First-principles data

PET-OMAD-S (machine-learned potential) predicts that CuPt-ordered GaAs0.5Sb0.5 has a volume of 25.6 Å³ per atom.

PBEsol gives Al6P2AsSb3 (space group Pmm2) a longitudinal speed of sound in a polycrystal of 5.503 km/s, a transverse speed of sound in a polycrystal of 3.057 km/s and an elastic Debye temperature of 347.0 K.

PBE predicts that Na6SbBi (space group P-6m2) (+0.5% uniaxial strain along [1-100]) (remark: without LO-TO splitting) has a highest zone-center phonon frequency of 185 cm⁻¹.

MACE-MPA-0 (machine-learned potential) gives Zn2SnGeO6 (space group R3) a shear modulus (Hill average) of 82.39 GPa, a Young's modulus (Hill average) of 215.1 GPa, an elastic constant C11 of 323.1 GPa, an elastic constant C12 of 144.9 GPa, an elastic constant C13 of 116.0 GPa and an elastic constant C33 of 269.8 GPa.

PET-OMAD-S (machine-learned potential) predicts that Li3W4O12 (space group Im-3m) has a lowest optical phonon at the zone centre (negative if imaginary) of -186.6 cm⁻¹.

PET-MAD-S 1.6 (machine-learned potential) gives Sc2TiSiO7 (space group Cm) (-3.6% biaxial strain in the (001) plane) an energy relative to the unstrained cell of 24.91 meV/atom and a mean in-plane stress, positive in tension of -9.447 GPa.

PBEsol predicts that Zr4C3N (space group Pm-3m) has a volume of 12.4 Å³ per atom.

PBEsol gives ordered Mg0.5Zn0.5O (space group P3m1) (ε_[11-20] = -1.5%, uniaxial) a static dielectric constant of 7.5.

PBE gives Zr3Si3N8 (space group R3) a volume of 12.0 Å³ per atom.

revPBE+D3(BJ) gives Ba8Bi4OH2 (space group I4/mmm) a theoretical band gap of 0.50 eV.

As measured, unstrained Y2O3 (Ia-3) has a volume of 14.81 Å³/atom (diffraction). PBEsol gives hexagonal Y2O3 (space group P-3m1) (+2% (11-20) biaxial strain) a volume of 13.5 Å³ per atom.

HSE03 gives a sheet of Bi2GaSbTe6 (on the lattice of Bi2InSbTe6) an ionization potential of 5.34 eV.

revTPSS gives MgCd2ZnO4 (space group Pm) (+1.6% (100) biaxial strain) a theoretical smallest direct gap of 0.566 eV.

PBEsol predicts that 413 MAX phase Ti4AlN3 ((0001)-plane biaxial strain: +2%, cell clamped out of plane) has a mean distance to the nearest neighbour of 2.189 Å, a shortest distance from Ti to its first shell of neighbours of 2.070 Å and a longest distance from Ti to its first shell of neighbours of 2.141 Å.

PBE predicts that HfZrS4 (space group Pmmn) has a formation energy of -1.34 eV per atom.

PET-OMAD-S (machine-learned potential) predicts that NaZnP (space group P4/nmm) (ε_[001] = +1.5%, uniaxial) has an energy relative to the unstrained cell of 0.814 meV/atom and a uniaxial stress, positive in tension of 0.900 GPa.